Debye temperature, by material and method

CaPd2P2 (I4/mmm): measured: 278 K (single crystal, calorimetric, relaxation calorimetry) | calculated: r²SCAN 373 K; PET-OMAD-S (machine-learned potential) 372.9 K; PBEsol 376.3 K
chalcopyrite AgGaSe2: measured: 156 K (chalcopyrite) | calculated: r²SCAN 202 K; r2SCAN+rVV10, from the elastic constants 186 K; HSE06 214.5 K; PET-OMAD-S (machine-learned potential) 188.5 K; PBE 181.8 K; PBEsol 208.2 K; SOGGA 202.4 K; LDA 217.8 K
CsCl-type TlCl: measured: 125 K; 126.8 K (CsCl type, 298 K, from elastic constants, Hill average from single-crystal constants); 125.6 K (CsCl type, 300 K, from elastic constants, Hill average from single-crystal constants); 126 K (cubic, single crystal) | calculated: PET-MAD-S 1.6 (machine-learned potential) 135.5 K; LDA 153 K; PBE 118 K; PBEsol 140.8 K; r2SCAN+rVV10 149 K; PET-OMAD-S (machine-learned potential) 135.3 K
Ti2AlN MAX phase: measured: 600 K (211 MAX phase, diffraction) | calculated: PBE0 777 K; PBE 728 K; r2SCANh 778 K; LDA 755 K; r²SCAN 762 K; HSE06 779 K; PBEsol 746 K; AM05 750 K
PuPt2In7 (I4/mmm): measured: 174 K (from a fit between 7 and 13 K, from the heat capacity, on a single crystal) | calculated: r²SCAN 208 K
HBr phase III (Cmc21): measured: 92 K (solid, calorimetric, for 0 to 14.5 K) | calculated: r2SCAN+rVV10 157 K
cubic Cu2S: measured: 145 K (superionic cubic) | calculated: PBEsol 275.1 K; PET-OMat-S+D3(BJ) (machine-learned potential) 287.6 K
marcasite-type FeSe2 (Pnnm): measured: 366 K (calorimetric, low-temperature limit) | calculated: PBE+D3 478 K; PBE0 478 K; HSE06 477 K; r²SCAN 485 K; PBE 460.9 K; LDA 496 K; r2SCAN+rVV10 489 K; PET-OMAD-S (machine-learned potential) 456.4 K
LaNi2B2C (I4/mmm): measured: 495 K (calorimetric, specific heat) | calculated: PET-OMAD-S (machine-learned potential) 405.2 K; PBEsol 469.6 K; r²SCAN 468 K
A15 Ti3Ir (Pm-3n): measured: 238 K (A15); 239 K (polycrystal, calorimetric, T³ term of the low-temperature heat capacity) | calculated: rVV10 172 K; AM05 167 K; revPBE+D3 230 K; LDA 153 K; vdW-DF-cx 153 K; PBE+D3 197 K; PBEsol 158 K; revTPSS 178 K
C15 HfZn2 (Fd-3m): measured: 289 K (cubic Laves, MgCu2 type, calorimetric, low-temperature heat capacity) | calculated: RPBE 310 K; MACE-MPA-0 (machine-learned potential) 310.9 K; LDA 330 K; r²SCAN 332.2 K; r2SCAN+D3 360 K; PBEsol 321.8 K; HSE06 348 K; vdW-DF3-opt2 314 K
UGa3 (Pm-3m): measured: 288 K (Cu3Au type, calorimetric, at 0 K, compacted powder) | calculated: r²SCAN 317 K